Calculated properties

Experiment gives InCuS2 (I-42d) a formation enthalpy of -221.7 kJ/mol. At the MACE-MPA-0+D3(BJ) (machine-learned potential) level, InCuS2 (R-3m) shows an enthalpy of formation of -0.4 eV atom⁻¹.

At the PET-MAD-S 1.6 (machine-learned potential) level, Pb2HgS2Te (Cm) shows an enthalpy of formation of -0.4 eV atom⁻¹.

At the WC level, Pb2TeS (#123) shows an enthalpy of formation of -0.5 eV atom⁻¹.

According to SevenNet-l3i5 (machine-learned potential), VFe5Al4 intermetallic (#123) has an enthalpy of formation of -0.4 eV atom⁻¹.